Task: estimate the SCAN result for orthorhombic VPtNi (Imm2) (+2% strain applied along the [100] axis).
Answer: computed energy gap 0.0 eV

Task: estimate the DFT (PBEsol) result for tetragonal Sr3Ru2O5Br2 (I4/mmm) (+3% (001) biaxial strain).
Answer: computed energy gap 0.0 eV

Task: estimate the HSE03 result for AlBN2 (P3m1).
Answer: computed energy gap 5.3 eV

Q: What does hybrid DFT (HSE06) give for trigonal MgZn2O3 (P3m1) (using the CdZn2O3 cell parameters)?
A: The computed energy gap is 2.7 eV.
Experiment gives MgZn2O3 (alloy, P63mc) a band gap of 3.99 eV (film, optical transmission).

Q: What does DFT-LDA give for trigonal PtNiSi (P3m1)?
A: The computed energy gap is 0.0 eV.
As measured, PtNiSi (P-62m) has a band gap of 0 eV (metallic, no gap).

Q: What does HSEsol give for trigonal Ga5BAs6 (P3m1)?
A: The computed energy gap is 0.5 eV.

Q: What does hybrid DFT (HSE06) give for In5AlSb6 (P3m1)?
A: The computed energy gap is 0.6 eV.

Q: What does DFT (PBEsol) give for cubic Ti3AlC (Pm-3m) (under 6 GPa pressure)?
A: The computed energy gap is 0.0 eV.

Q: What does HSE06@PBE give for YLuO3 (P3m1) (-3% biaxial strain in the (0001) plane)?
A: The computed energy gap is 6.0 eV.

Q: What does DFT-LDA give for monoclinic Ge4S2SeTe (Pm)?
A: The computed energy gap is 0.3 eV.

Q: What does GW (G0W0@PBE) give for rhombohedral InGaO3 (R-3)?
A: The computed energy gap is 3.1 eV.
As measured, InGaO3 (β-Ga2O3 type, C2/m) has a band gap of 3.3 eV (approximate).

Q: What does DFT-LDA give for monoclinic ScInSi2O7 (C2) (+1% strain applied along the [010] axis)?
A: The computed energy gap is 3.5 eV.

Q: What does BLYP give for Ag3CuNi2Sn2 (P-4m2) (+1.6% uniaxial strain along [100], other dimensions held)?
A: The computed energy gap is 0.0 eV.

Task: estimate the HSE06@PBE result for tetragonal ordered Hf0.75Zr0.25O2 (P-42m) ([001] axis strained by -3%, remaining dimensions unchanged).
Answer: computed energy gap 6.2 eV

Q: What does r²SCAN+D3(BJ) give for trigonal Au2AgIn2 (P3m1) (under biaxial strain of +4.5% in the (0001) plane, other dimensions fixed)?
A: The computed energy gap is 0.0 eV.

Q: What does PBE0@PBE give for orthorhombic ruthenium sesquisilicide (applied [001]–[100] shear of +5.4%)?
A: The computed energy gap is 1.7 eV.
Experiment gives unstrained Ru2Si3 (orthorhombic, Pbcn) a band gap of 0.7 eV (bulk sample, from intrinsic conduction, high-temperature resistivity).

Task: estimate the GLLB-SC result for tetragonal perovskite barium titanate (under 4 GPa pressure).
Answer: computed energy gap 3.8 eV
Experimentally, BaTiO3 (P4mm) at ambient pressure has a band gap of 3.2 eV.

Q: What does DFT (PBE) give for MoSi2C3 (Imm2) (-0.75% uniaxial strain along [100])?
A: The computed energy gap is 0.0 eV.

Q: What does DFT (r2SCAN) give for ilmenite-type lithium niobate?
A: The computed energy gap is 4.4 eV.
As measured, LiNbO3 (trigonal, R3c) has a band gap of 4.0 eV.

Q: What does DFT (PBE) give for a sheet of Sr2CuO2I2 (strained -1% along both in-plane axes)?
A: The computed energy gap is 0.0 eV.

Q: What does PBE0@PBE give for trigonal W2Mo2SSe7 (P3m1) (-1.5% (0001) biaxial strain)?
A: The computed energy gap is 1.8 eV.

Task: estimate the PBE0+D3(BJ)-ATM result for rhombohedral Na3AuI4 (R-3m).
Answer: computed energy gap 3.2 eV

Task: estimate the HSE06@PBE result for tetragonal LaBiGa2O6 (P4/mmm) (under 6 GPa pressure).
Answer: computed energy gap 4.1 eV

Q: What does DFT (PBE) give for trigonal Li2PbMgP2O8 (P-3) (+0.8% strain applied along the [11-20] axis)?
A: The computed energy gap is 4.8 eV.